Computed values

Calculations on TiTa2Al9 (Fmmm) (+1.5% biaxial strain in the (001) plane) with DFT (PBEsol) yield a longest distance from Ti to its first shell of neighbours of 2.893 Å and a strain normal to the (001) plane of -0.366 %. Calculations on hafnium germanate (P-4m2) with DFT (r2SCAN) yield an energy of formation of -2.61 eV/atom. Calculations on Mo4SSe7 (P3m1) (-0.5% biaxial strain in the (0001) plane) with HSE06@PBE yield a theoretical band gap of 1.04 eV. Calculations on AlNbTiC (P-6m2) ((0001) biaxial strain, ε = -0.5%) with DFT (PBEsol) yield a volume of 13.8 Å³/atom. With HSE06@PBE, we obtain for ordered WSe1.5Te0.5 (P3m1) a theoretical smallest direct gap of 1.419 eV. With PBE+D3, we obtain for ordered InGa0.5Al0.5O3 (P-6m2) a mean electron mass of 0.24 m_e. Calculations on an atomically thin sheet of molybdenum(IV) selenide with DFT (PBEsol) yield an electron affinity of 3.78 eV. Calculations on In2Al2P3Sb (Pm) with r²SCAN+rVV10 yield a shear modulus (Hill average) of 35.69 GPa, a Young's modulus (Hill average) of 91.49 GPa, a Poisson's ratio (Hill average) of 0.282, a Vickers hardness (empirical estimate) of 5.389 GPa and a longitudinal speed of sound in a polycrystal of 5.315 km/s. When Sb2Te3 (R-3m) is measured, the highest zone-centre phonon is 165 cm⁻¹ (rhombohedral, Raman spectroscopy). With PBE+D3, we obtain for Sb2Te3 (R-3m) (remark: without LO-TO splitting) a top optical phonon of 165 cm-1. In experiments on GeTe (rhombohedral, R3m) at ambient pressure, the highest zone-centre phonon is 122 cm⁻¹ (A1 mode, Raman). With DFT (PBEsol), we obtain for alpha-germanium(II) telluride (at p = 6 GPa) (remark: without LO-TO splitting) a top optical phonon of 97 cm-1. Calculations on Sr2H3NO6 (P-62m) with hybrid DFT (HSE06) yield a theoretical band gap of 4.71 eV. With r²SCAN+rVV10, we obtain for Sn2Ge2SeSTe2 (Pm) a theoretical band gap of 0.45 eV. Calculations on PbMn6GeC2 (P4/mmm) with DFT (r2SCAN) yield a largest spin moment on one atom of 3.241 μB. Calculations on LuYO3 (P3m1) ((11-20) biaxial strain, ε = +1%) with AM05 yield a theoretical band gap of 4.02 eV. Calculations on SnVTe4 (P3m1) with DFT (LDA) yield a net moment of 0.25 μB/atom. When RbH (Fm-3m) is measured, the optical gap is 4.91 eV (at an unstated temperature, by optical transmission). With GW (G0W0@PBE), we obtain for NaCl-type rubidium hydride a theoretical band gap of 5.26 eV. With PET-OMat-S (machine-learned potential), we obtain for AlGa2In3N6 (P3m1) ([11-20]–[1-100] shear strain: +1.5%) an energy relative to the unstrained cell of 0.739 meV/atom and a shear stress of 1.139 GPa. As measured, Cd0.8Zn0.2Te (alloy, F-43m) has an optical gap of 1.57 eV (300 K, transmission cut-on energy, optical transmission). With DFT (PBEsol), we obtain for ordered Cd0.8Zn0.2Te (Imm2) a theoretical smallest direct gap of 0.612 eV. With Stillinger-Weber (force field), we obtain for HgCd2S2Se (P3m1) (+1.6% biaxial strain in (0001), no Poisson relaxation) an energy relative to the unstrained cell of 5.640 meV/atom and a mean in-plane stress, positive in tension of 2.123 GPa. Calculations on GeSi2N4 (P21/m) (+1% biaxial strain in the (001) plane) with SevenNet-0 (machine-learned potential) yield an energy relative to the unstrained cell of 2.553 meV/atom and a mean in-plane stress, positive in tension of 3.614 GPa. With DFT (PBE), we obtain for ordered InP0.5Sb0.5 (P3m1) a volume of 31.3 Å³/atom. With DFT (PBE), we obtain for an atomically thin sheet of ordered Zn0.5Cd0.5PS3 (in-plane ε_xx = ε_yy = +2%) a hole mass (harmonic mean over directions) of 0.753 m_e, an energy relative to the unstrained cell of 6.170 meV/atom and a mean in-plane stress, positive in tension of 1.555 N/m. With SevenNet-0 (machine-learned potential), we obtain for NiLa2SiO6 (P4/mmm) an elastic constant C44 of 65.23 GPa. Calculations on FeCo6Ni (Pm) with PET-OMat-S (machine-learned potential) yield a shear modulus (Hill average) of 88.42 GPa and a Young's modulus (Hill average) of 226.8 GPa. Calculations on a sheet of CdSiSeTe2 (-1% uniaxial strain in its plane, at right angles to a shortest lattice vector) with DFT (PBE) yield an energy relative to the unstrained cell of 0.201 meV/atom and a uniaxial stress, positive in tension of -0.412 N/m. Calculations on InSc3Al2N6 (P3m1) with DFT (PBE) yield a hole mass (harmonic mean over directions) of 0.638 m_e. Calculations on NiCo3Si4 (R3) (at p = 1.5 GPa) with DFT (PBE) yield a density of states within about 0.2 eV of the Fermi level of 0.388 states/eV per atom. With HSEsol, we obtain for an atomically thin sheet of hafnium(IV) oxide (in-plane ε_xx = ε_yy = +1.2%) a theoretical band gap of 6.45 eV. With SevenNet-l3i5 (machine-learned potential), we obtain for B2NP (P3m1) (remark: doubtful: it relaxed to a cell whose proportions differ from the given one's by over 8%) a bulk modulus of 255 GPa. With DFT (PBE), we obtain for Ni9NdMg2 (R-3m) a volume of 13.5 Å³/atom. With DFT (PBE), we obtain for AlIn2Sc3N6 (P3m1) ((0001) biaxial strain, ε = +0.75%) a theoretical band gap of 0.75 eV. Calculations on Al8Mn4Zr (I4/mmm) (at p = 8 GPa) with DFT (LDA) yield a volume of 12.9 Å³/atom.